BaScSiF in P4/nmm, +1.5% biaxial strain in the (100) plane by PBEsol => average volume per atom 24.7 Å³/atom
GaInN<sub>2</sub> in R-3m, #166 by PBEsol => average volume per atom 10.9 Å³/atom
BSH in P2<sub>1</sub>/m, #11 by vdW-DF3-opt1 => average volume per atom 12.8 Å³/atom
SnCu<sub>4</sub>Sb in P4/mmm, #123 by r2SCAN+SOC => average volume per atom 16.0 Å³/atom
monoclinic WO<sub>3</sub> in P2<sub>1</sub>/c, #14, uniaxial [100] strain of -2% by PET-OMat-S (machine-learned potential) => average volume per atom 13.9 Å³/atom; vs measured: unstrained WO3 (P21/c): volume 13.22 Å³/atom (diffraction)
Al<sub>4</sub>InN<sub>4</sub>Sb in R3m, #160 by PET-OMat-S (machine-learned potential) => average volume per atom 14.6 Å³/atom
Mo<sub>5</sub>NbTa<sub>2</sub> in C2/m, #12 by r2SCAN+SOC => average volume per atom 16.4 Å³/atom
ZnPt<sub>2</sub>ScCa in I-4m2, #119 by BEEF-vdW => average volume per atom 21.0 Å³/atom
CoFCl in P2<sub>1</sub>/m, #11 by r2SCAN+rVV10 => average volume per atom 17.0 Å³/atom
CaMg<sub>3</sub> in Fm-3m, #225 by PBEsol => average volume per atom 25.5 Å³/atom
Zn<sub>2</sub>Ca<sub>3</sub>Sr in P4/mmm, #123 by PBEsol => average volume per atom 30.5 Å³/atom
SnHf<sub>2</sub>Ba<sub>3</sub>O<sub>9</sub> in P-3m1, #164 by PET-OMAD-S (machine-learned potential) => average volume per atom 14.2 Å³/atom
Cs3KLi2P2 in Pm by vdW-DF => average volume per atom 35.8 Å³/atom
Al<sub>2</sub>RuZr in Cmcm, #63 by PBEsol => average volume per atom 16.7 Å³/atom
Ti4SnGeAs2Te4 in I-42m by LDA => average volume per atom 19.4 Å³/atom
PtMo<sub>2</sub>Ti in P4<sub>2</sub>/mmc, #131 by MACE-MPA-0 (machine-learned potential) => average volume per atom 15.7 Å³/atom
Ta3Nb5AlGaGe2 in P1 by PBEsol => average volume per atom 16.7 Å³/atom
Ni<sub>4</sub>Fe in Immm, #71 by EAM (force field) => average volume per atom 10.6 Å³/atom
Al<sub>6</sub>GaN<sub>4</sub>As<sub>3</sub> in R3m, #160 by SevenNet-0 (machine-learned potential) (remark: doubtful: it relaxed to a cell whose proportions differ from the given one's by over 8%) => average volume per atom 14.6 Å³/atom
AlCuBeSe<sub>3</sub> in Cm, #8 by PBEsol => average volume per atom 19.8 Å³/atom
Al<sub>3</sub>GaPAs<sub>3</sub> in Cm, #8, (010)-plane biaxial strain: -1.5% by vdW-DF2 => average volume per atom 24.1 Å³/atom
AlTa<sub>4</sub>Ge in I422, #97 by r2SCAN => average volume per atom 16.8 Å³/atom
PtNiRh<sub>4</sub>La<sub>2</sub>B<sub>2</sub> in I4/mmm, #139 by SevenNet-l3i5 (machine-learned potential) => average volume per atom 15.6 Å³/atom
Pt<sub>2</sub>HfSr in P4/mmm, #123 by r2SCAN+rVV10 => average volume per atom 21.1 Å³/atom